Computed values

1. Ba2Zn3 (Immm, orthorhombic): MACE-MPA-0 (machine-learned potential) shear modulus (Hill average) 8.85 GPa, Young's modulus (Hill average) 23.66 GPa, Poisson's ratio (Hill average) 0.336, longitudinal speed of sound in a polycrystal 2.649 km/s, transverse speed of sound in a polycrystal 1.315 km/s, elastic Debye temperature 140.6 K
2. Nb2PtNi (Cmmm): r²SCAN density of states within about 0.4 eV of the Fermi level 0.683 states/eV per atom
3. PdCuZnAl (F-43m, cubic): r2SCAN+rVV10 formation energy -0.5 eV per atom
4. LaZrC (Pmmn, orthorhombic): SG4 density of states within about 0.2 eV of the Fermi level 0.848 states/eV per atom
5. HgCdSe2 (R3m): HSE06 calculated band gap 0.5 eV
6. SnGePb6 (P3m1): HSE06 density of states within about 0.2 eV of the Fermi level 0.216 states/eV per atom, shear modulus (Hill average) 13.71 GPa, Young's modulus (Hill average) 36.13 GPa, elastic constant C11 51.58 GPa, elastic constant C12 24.30 GPa, elastic constant C13 22.55 GPa
7. BeCd3SeTe3 (R3m, rhombohedral): PBEsol formation energy -0.3 eV per atom
8. TaNbW2 (Fm-3m): r²SCAN electron-phonon coupling constant λ 0.450, electrons' mean free path at 300 K 11.92 nm
9. Hg4Zn2S3Se3 (P3m1, trigonal), -2.25% (0001) biaxial strain: BEEF-vdW lowest optical phonon at the zone centre (negative if imaginary) 14.06 cm⁻¹
10. InGa3P3As (P3m1): HISS volume 22 Å³ per atom
11. TaVGa (Imma, orthorhombic), +1% (100) biaxial strain: HSE06 (remark: without LO-TO splitting) highest zone-center phonon frequency 392 cm⁻¹
12. AgBiSeF2 (Cmcm, orthorhombic): PBEsol (remark: doubtful: two programs disagree under PBEsol) mean electron effective mass 0.50 electron masses
13. HSbS2 (C2/m, monoclinic), +2.4% (010) biaxial strain: r2SCAN+D3(BJ) lowest optical phonon at the zone centre (negative if imaginary) 10.66 cm⁻¹
14. C5Si3 (Amm2, orthorhombic): PET-OMAD-S (machine-learned potential) volume 10 Å³ per atom
15. LaBi2O4Br (P4/mmm, tetragonal): r²SCAN density 7.835 g/cm³, mean distance to the nearest neighbour 2.442 Å, lattice constant a 3.974 Å, lattice constant c 9.403 Å, mean distance from the La site to its 8 nearest neighbours 2.499 Å
16. L12 TiAl3 (Pm-3m), +0.5% biaxial strain in the (001) plane: PET-MAD-S 1.6 (machine-learned potential) lowest optical phonon at the zone centre (negative if imaginary) 274.8 cm⁻¹
17. InAl4P3As2 (I-4m2, tetragonal): HSE06 lowest optical phonon at the zone centre (negative if imaginary) 60.00 cm⁻¹
18. MgHf2In (Fm-3m, cubic): r²SCAN density of states within about 0.2 eV of the Fermi level 0.704 states/eV per atom, mean Fermi velocity 3.741 10⁵ m/s
19. Ti5Ru4Al (P4/mmm, tetragonal): vdW-DF (remark: doubtful: it includes the strain energy of another functional's geometry) formation energy -0.7 eV per atom
20. In2Al4AsPSb4 (Cm, monoclinic): MS0 (remark: doubtful: the gap is so narrow that the bands may be inverted) mean electron effective mass 0.11 electron masses
21. Li2AlInSe4 (I-4): SOGGA11 mean electronic relative permittivity 4.854, long-wavelength refractive index (mean over directions) 2.203, birefringence (extraordinary less ordinary index) 0.057
22. InYAuAg (F-43m, cubic): r²SCAN (remark: doubtful) mean Fermi velocity 8.007 10⁵ m/s
23. La3CoSn (Pm-3m, cubic), +0.8% (111) biaxial strain: r²SCAN (remark: without LO-TO splitting) highest zone-center phonon frequency 121 cm⁻¹
24. BaSrAg2SbAs (C2/m, monoclinic): PET-MAD-S 1.6+D3(BJ) (machine-learned potential) shear modulus (Hill average) 32.27 GPa, Young's modulus (Hill average) 79.31 GPa, highest zone-centre vibration of the computed cell 173.4 cm⁻¹, energy of mixing from BaSrAg2Sb2 and BaSrAg2As2 in the P-3m1 structure 9.568 meV/atom, Poisson's ratio (Hill average) 0.229, longitudinal speed of sound in a polycrystal 3.780 km/s
25. WAu3 (P6_3/mmc, hexagonal): PBEsol volume 17 Å³ per atom
26. Mo2Al (I4/mcm, tetragonal): PET-MAD-S 1.6 (machine-learned potential) bulk modulus 190 GPa
27. Pd2Ni (I4/mmm): BLYP net magnetic moment 0.5 μB per atom
28. WO2Cl2 (Pmc2_1, orthorhombic): SCAN+rVV10 calculated band gap 2.5 eV [measured: WO2Cl2 (Cc): band gap 2.8 eV (UV-vis diffuse reflectance)]
29. ZnTe (F-43m, cubic): bond-order (force field) volume 27 Å³ per atom [measured: volume 28.22 Å³/atom (diffraction)]
30. calcite CaCO3 (R-3c): r²SCAN volume 12 Å³ per atom [measured: volume 12.25 Å³/atom (295 K, diffraction)]
31. FePb2 (P4_2/mnm, tetragonal): LDA (remark: not the ground state; doubtful: it includes the strain energy of another functional's geometry) formation energy 0.5 eV per atom
32. Cd6Se3TeS2 (P31m, trigonal): rSCAN (remark: doubtful: it includes the strain energy of another functional's geometry) energy of mixing from Cd2SeTe and Cd2SeS in the P3m1 structure -3.813 meV/atom